Computed values

SnSi3 (space group P2/m)
functional: LDA
mean atomic volume: 22.8 A^3/atom

CsS (space group P-6m2)
functional: r²SCAN
mean atomic volume: 39.7 A^3/atom
experiment: CsS (Immm): volume = 43.97 Å³/atom (diffraction)